crystal; symmetry; case; theory; remark; result; measured
Fe-Pt-Pd-Ni compound Fe2PtPdNi4; Pmm2; -; PBEsol+DMFT; -; "maximum long-time d-shell magnetic moment in the paramagnetic phase 2.737 μ_B; highest instantaneous on-site magnetic moment of the d electrons 2.903 μ_B"; -
ZrHfSe4; P2/m; -; r²SCAN+D3(BJ); -; "volumetric mass density 6.407 g cm⁻³; mean nearest-neighbor separation 2.667 Å; a-axis lattice constant 6.184 Å; b-axis length 3.764 Å; c lattice constant 6.520 Å; β (conventional cell) 90.01 °"; -
uranium diarsenide (UAs2); Pnma; -; DFT-HSE06; -; net magnetic moment μ 0.67 Bohr magnetons per atom; -
Ta-Ru-Au compound TaRu4Au; F-43m; -; DFT-HSE06; -; lowest optical-branch frequency at the BZ center (negative for an imaginary mode) -73.02 1/cm; -
L21 UNi2In; -; +2.4% biaxial strain parallel to (001); DFT-HSE06; doubtful: the cells may be in different spin or electronic states, so their differences needn't come from the stated change; mean atomic volume 17.3 Å³/atom; -
CuAlSSe; C2; -; DFT-HSE06; -; mean atomic volume 20.2 Å³/atom; -
calcium hafnium titanium oxide (Ca4Hf3TiO11); Pm; -; DFT-r2SCAN; -; electronic DOS in a window of about ±0.4 eV centered on the Fermi energy 0.151 states/eV per atom; -
C20H14N2; P-1; at 3 GPa; DFT (LDA); -; reciprocal of the direction-averaged inverse hole effective mass 2.542 m_e; -
Sr-Au-Zn compound Sr2AuZn; P21/m; -; PET-MAD-S 1.6 (machine-learned potential); -; mean atomic volume 30.2 Å³/atom; -
tin titanium molybdenum sulfide (SnTiMoS6); P3m1; -; r²SCAN+rVV10; -; ΔHf -0.93 eV/atom; -
calcium indium aluminum selenide (CaInAlSe4); I-4; -1% biaxial strain parallel to (100); DFT-HSE06; -; electron effective mass m* 0.29 m_e; -
AlWMo2Co12; P-6m2; -; PET-OMat-S (machine-learned potential); -; bulk elastic modulus 210 GPa; -
SrGeV2O8; P-3; -; DFT-r2SCAN; -; "a-axis lattice constant 5.259 Å; c lattice constant 6.815 Å; volumetric mass density 3.969 g cm⁻³; mean nearest-neighbor separation 1.797 Å"; -
sodium lanthanum lead oxide (NaLaPb2O6); P4/mmm; -; revTPSS; -; electronic DOS in a window of about ±0.2 eV centered on the Fermi energy 0.205 states/eV per atom; -
Zr-Fe-Ni compound Zr4FeNi; I422; -; DFT-PBEsol; -; "elastic stiffness c33 149.7 GPa; elastic stiffness c44 24.83 GPa; Hill-averaged Poisson ratio 0.407"; -
Sr3CdSb2O9; P-3m1; -; DFT-PBEsol; -; mean atomic volume 13.7 Å³/atom; -
chalcopyrite silver aluminum diselenide; I-42d; -; DFT-HSE06; -; mean atomic volume 24.7 Å³/atom; volume 23.83 Å³/atom (diffraction)
strontium lead telluride (SrPb2Te3); P-3m1; -; vdW-DF2; -; bulk elastic modulus 36 GPa; -
La2Zr2O7; Fd-3m; -1.2% biaxial strain in the (111) plane; RS-DDH; -; computed bandgap 6.17 eV; -
TiNiPb; F-43m; on the lattice of TiPtPb; DFT-HSE06; -; computed bandgap 0.40 eV; -
strontium copper oxide (SrCu2O2); I41/amd; +1.5% biaxial strain parallel to (110); WC; -; computed Eg (direct) 1.657 eV; SrCu2O2 (I41/amd): band gap 3.2 eV (p-type)
Nb-W-Mo compound NbW5Mo6; Immm; -; PET-OMat-S (machine-learned potential); -; bulk elastic modulus 264 GPa; -
Ba3Sn2GeF18; R32; -; DFT-r2SCAN; -; "E_onset (α = 10 μm⁻¹) 7.315 eV; reflectance R at λ = 589 nm 3.329 %; 589 nm refractive index 1.446; extinction coefficient k at 589 nm 0.000; 193 nm refractive index 1.599; extinction coefficient k at 193 nm 0.000"; -
magnesium lead zinc selenide (MgPbZn2Se4); I-42m; -; DFT-PBEsol; -; mean atomic volume 26.9 Å³/atom; -
spinel trisilicon tetranitride; -; -; DFT-HSE06; -; "computed Eg (direct) 4.844 eV; reciprocal of the direction-averaged inverse hole effective mass 0.718 m_e"; band gap 4.8 eV (c (cubic))
Mg2AgGaTe3Se; Cm; ordered, space group Cm, 67% unlike pairs; CAM-B3LYP; -; computed bandgap 4.73 eV; -
ZrNbCN; Pmma; -0.5% biaxial strain in the (001) plane; DFT-r2SCAN; -; "electronic DOS in a window of about ±0.2 eV centered on the Fermi energy 0.205 states/eV per atom; strain energy 1.243 meV/atom; average in-plane stress (tensile positive) -3.250 GPa"; -
platinum silicide (Pt5Si); P-62m; -; DFT-HSE06; doubtful: it includes the strain energy of another functional's geometry; ΔHf -0.21 eV/atom; -
uranium tungsten boride (UWB4); Cmmm; +1% biaxial strain parallel to (001); DFT-HSE06; doubtful; mean atomic volume 10.7 Å³/atom; -
Lu2ScAlO6; C2/m; -; DFT-PBEsol; -; ΔHf -3.41 eV/atom; -
NbPt2; Fd-3m; -; MN15-L; -; electronic DOS in a window of about ±0.2 eV centered on the Fermi energy 1.258 states/eV per atom; -
CdSe; Fm-3m; +0.75% uniaxial strain along [001]; AM05; -; "electronic DOS in a window of about ±0.2 eV centered on the Fermi energy 0.312 states/eV per atom; average vF 4.079 10⁵ m/s; strain energy 0.246 meV/atom; axial stress under uniaxial loading (tensile positive) 0.626 GPa"; -